First-principles data

* cubic diiridium phosphide (space group #225): DFT-LDA calculated bandgap energy 0.00 eV
* rhombohedral GaPSZn (space group #160), -0.5% isotropic strain within the (0001) plane: HSE06@PBE calculated bandgap energy 2.68 eV
* orthorhombic nickel monogermanide (space group #62), ε_[100] = -0.75%, uniaxial: DFT (PBE) calculated bandgap energy 0.00 eV
* ordered Sn₀.₅Ge₀.₅Se, nanosheet, strained +3% along both in-plane axes: rev-vdW-DF2 calculated bandgap energy 1.16 eV
* orthorhombic Ca₂SbSn (space group #38), +2.4% isotropic strain within the (010) plane: DFT-LDA calculated bandgap energy 0.00 eV
* monoclinic ordered W₀.₅Mo₀.₅N (space group #12), ε_[010] = +1.6%, uniaxial: DFT (PBEsol) calculated bandgap energy 0.00 eV
* LuAgS2 (space group I41/amd), +1.6% biaxial strain in the (100) plane: HSE06@PBE calculated bandgap energy 2.04 eV
* La3AgGeS7 (space group P63), -1% biaxial strain in the (0001) plane: r2SCAN meta-GGA calculated bandgap energy 2.31 eV; vs experiment: unstrained La3AgGeS7 (hexagonal, P63): band gap = 2.5 eV
* tetragonal Al₂O₆PbSr (space group #121): DFT (PBEsol) (remark: doubtful: the gap is so narrow that the bands may be crossed or inverted) calculated bandgap energy 0.06 eV
* monoclinic S₆Se₂Sn₃Zr (space group #8): DFT (PBE) calculated bandgap energy 0.30 eV
* tetragonal scandium orthotantalate (space group #115): SCAN calculated bandgap energy 2.98 eV
* cubic Li₂NbO₆Ta (space group #225): revTPSS calculated bandgap energy 1.92 eV
* O3-NaO₂Rh (space group #166): HSE06@PBE calculated bandgap energy 3.08 eV; vs experiment: band gap = 1.8 eV (298 K, UV-vis diffuse reflectance)
* PbF2 (space group P212121): B3LYP calculated bandgap energy 5.93 eV; vs experiment: PbF2 (Fm-3m): band gap = 5.84 eV (298 K, reflectance)
* trigonal MoS₂SnTe₂ (space group #156): DFT (PBEsol) calculated bandgap energy 0.00 eV
* wurtzite magnesium selenide: PBE0@PBE calculated bandgap energy 4.27 eV; vs experiment: MgSe (zinc blende, F-43m): band gap = 4.05 eV (300 K)
* A15 Nb₃Si, 4 GPa: r2SCAN meta-GGA calculated bandgap energy 0.00 eV; vs experiment: Nb3Si (Pm-3n) at ambient pressure: band gap = 0 eV (a metal, no gap)
* Pb4SnSe5 (space group I4/mmm), -3% biaxial strain in the (001) plane: MS2 calculated bandgap energy 0.00 eV
* rhombohedral antimony(III) selenide: r2SCAN+D4 calculated bandgap energy 0.22 eV; vs experiment: Sb2Se3 (Pnma): band gap = 1.2 eV (300 K)
* orthorhombic ordered InCl₀.₅I₀.₅ (space group #38): HSE06@PBE calculated bandgap energy 1.37 eV
* HfSiO4 (space group P21), -1% biaxial strain in the (001) plane: B3LYP+D3(BJ) calculated bandgap energy 6.57 eV; vs experiment: unstrained HfSiO4 (amorphous): band gap = 6.0 eV
* trigonal Bi₂CaMg₂ (space group #164): GW (G0W0 from PBE) calculated bandgap energy 0.96 eV
* trigonal Ga₂In₂SSe₃ (space group #156): PBE0@PBE calculated bandgap energy 1.70 eV
* Li2ZnSnS4 (space group I-42m): optB88-vdW calculated bandgap energy 1.68 eV; vs experiment: Li2ZnSnS4 (phase not stated): band gap = 2.87 eV
* rhombohedral indium sesquioxide (space group #167), at the lattice parameters of Ti₂O₃: HSE03 calculated bandgap energy 4.03 eV; vs experiment: unstrained In2O3 (Ia-3): band gap = 2.93 eV (single crystal, photoelectron spectroscopy)
* orthorhombic nickel(II) chromate (space group #63): DFT (PBEsol) calculated bandgap energy 0.00 eV
* cubic Ga₂LiPt (space group #225): PW91 calculated bandgap energy 0.00 eV
* monoclinic Ga₃N₄Y (space group #7): vdW-DF-cx calculated bandgap energy 1.73 eV
* molybdenum(IV) selenide, nanosheet, uniaxial strain of -1.2% in the sheet plane, transverse to the shortest primitive vector: DFT-LDA calculated bandgap energy 1.62 eV
* Ti2SiGe (space group C2/m), -2.4% biaxial strain in the (010) plane: r2SCAN+rVV10 calculated bandgap energy 0.00 eV
* CoTiO2Br2, sheet, -1% uniaxial strain in its plane, at right angles to a shortest lattice vector: DFT (PBEsol) calculated bandgap energy 0.00 eV
* monoclinic H₄K₂Na₂S₃Se (space group #8): HSE03 calculated bandgap energy 3.72 eV